First-principles data

[DFT-LDA] CuGaN2Se6 (space group P-31c): computed bandgap = 0.00 eV
[HSE12] CuTa2Sb3 (space group P-4m2): computed bandgap = 0.00 eV
[GW (G0W0 from r2SCAN)] ZnS (space group P3m1), ε_biax = +1% in the (10-10) plane: computed bandgap = 3.49 eV; vs observed: unstrained ZnS (phase not stated): band gap 3.54 eV (298 K)
[SG4] C7H3F2As (space group P21/m): computed bandgap = 2.18 eV
[HSE] ordered Hf0.8Ti0.2C (space group R-3m), at the lattice parameters of Ta4TiC5: computed bandgap = 0.00 eV
[HSE] Zr3O (space group R-3c), +2.25% uniaxial strain along [11-20], other dimensions held: computed bandgap = 0.00 eV
[HSE] VHf3S4Te4 (space group P3m1), applied [11-20]–[0001] shear of +3.6%: computed bandgap = 0.00 eV
[HSE12s] Zr2WC2 (space group P4/mbm): computed bandgap = 0.00 eV
[optPBE-vdW] NiAgSn2 (space group P21/m), -4.5% uniaxial deformation along [010]: computed bandgap = 0.00 eV
[HISS+SOC] Ti2GaC (space group R3m), +2% uniaxial deformation along [1-100]: computed bandgap = 0.00 eV
[HSE] Zr3TiO (space group Pm-3m): computed bandgap = 0.00 eV
[HSE] K2LiYb3S6 (space group C2/m) (remark: doubtful: a missing or small moment may come from starting with too little spin, or none): computed bandgap = 0.00 eV
[LDA (VWN)] Mo3Ta5 (space group P4/mmm): computed bandgap = 0.00 eV
[HSEsol] AgCd2GaSe4 (space group Cm): computed bandgap = 0.55 eV; vs observed: AgCd2GaSe4 (phase not stated): band gap 1.74 eV (77 K, approximate value)
[HSE] Hg3Pb2S2Te3 (space group Cm), on the lattice of Cd2Hg3S2Te3: computed bandgap = 0.94 eV
[PBE0] LiBi2NbO6 (space group R3): computed bandgap = 5.13 eV
[HSE12s] FeCoMn (space group Pnma), +2% axial strain along [010] at fixed cross-section: computed bandgap = 0.00 eV
[HSE] BaPdO3 (space group P63/mmc): computed bandgap = 3.27 eV
[HSE] LaEuMn2O6 (space group P4/mmm): computed bandgap = 0.00 eV
[HSE03] C11b NbSi2, applied [100]–[001] shear of +6.75%: computed bandgap = 0.00 eV; vs observed: unstrained NbSi2 (P6222): band gap 0 eV (a metal, no gap)
[HSEsol] orthorhombic BeSiN2, ε_biax = +1.5% in the (001) plane: computed bandgap = 6.41 eV
[GGA-PBEsol] ordered Ta0.125Nb0.875 (space group Immm), at the lattice parameters of TaMo7: computed bandgap = 0.00 eV
[PBEsol+DMFT] RuAl2 (space group I4/mmm), -0.5% uniaxial strain along [001]: computed bandgap = 0.00 eV; vs observed: unstrained RuAl2 (Fddd): band gap 0.3 eV (polycrystal, 95% dense, Arrhenius fit of resistivity above 500 K)
[PBEsol+D3(BJ)] GaSb3S3Te3 (space group Pm), -1.5% uniaxial strain along [010]: computed bandgap = 0.00 eV
[DD-RSH-CAM] CH3F (space group P21/c), at 2 GPa (remark: doubtful: the cells may differ in a second way, such as a distortion that only some of them made, so their differences needn't come from the stated change): computed bandgap = 12.83 eV
[optB88-vdW] Sc3Sb2Te (space group C2/m), C2/m order: computed bandgap = 0.00 eV
[rev-vdW-DF2] Cu4Cd2SnSiS2Se6 (space group Cm), +3% axial strain along [001] at fixed cross-section (remark: doubtful: the gap is so narrow that the bands may be crossed or inverted): computed bandgap = 0.02 eV
[HSE] V2GaC MAX phase, +2% (0001) biaxial strain, out-of-plane dimension fixed: computed bandgap = 0.00 eV
[r²SCAN] Pt2B (space group Pnnm): computed bandgap = 0.00 eV
[r²SCAN] SrScAgTe3 (space group Cmcm): computed bandgap = 0.72 eV
[HSE06+D3(BJ)] W3MoS7Te (space group P3m1): computed bandgap = 0.77 eV
[HSE] NbCu2 (space group I4/mmm), at the lattice parameters of MoCu2: computed bandgap = 0.00 eV